Simulation summary

ZnTe [F-43m] / DFT (PBEsol) / bulk modulus 51 GPa [lab value: bulk modulus 50 GPa]
AlB2-type tantalum diboride / PET-MAD-S 1.6 (machine-learned potential) / bulk modulus 250 GPa [lab value: bulk modulus 336.3 GPa (AlB2-type hexagonal, powder, equation of state from high-pressure X-ray diffraction)]
fcc iridium / DFT (PBEsol) / bulk modulus 391 GPa [lab value: bulk modulus 355 GPa (fcc)]
Mo [Im-3m], at 5 GPa / DFT (PBEsol) / bulk modulus 302 GPa [lab value: Mo (bcc, Im-3m) at ambient pressure: bulk modulus 273 GPa (298 K)]
ZnCsCl3 [Pm-3m] / MACE-MPA-0+D3(BJ) (machine-learned potential) / bulk modulus 41 GPa
rock-salt indium phosphide [Fm-3m] / PET-OMAD-S (machine-learned potential) / bulk modulus 80 GPa [lab value: bulk modulus 130 GPa (NaCl, high-pressure phase, extrapolated to zero pressure, ADXD)]
zinc-blende boron arsenide, under uniaxial strain of +2.4% in the [001] direction / DFT (PBEsol) / bulk modulus 132 GPa [lab value: unstrained BAs (zinc blende, F-43m): bulk modulus 148 GPa]
Nb3W [P4/mmm] / DFT (PBEsol) / bulk modulus 212 GPa
Sn2Ni2TiZr [P-4m2] / PET-OMAD-S (machine-learned potential) / bulk modulus 121 GPa
beta′-AgCd / PET-OMAD-S (machine-learned potential) / bulk modulus 90 GPa
LuCsS2 [R-3m] / PET-OMAD-S (machine-learned potential) / bulk modulus 41 GPa
antiperovskite Sr3NSb, +1.6% equibiaxial strain in (111) / DFT (PBEsol) / bulk modulus 45 GPa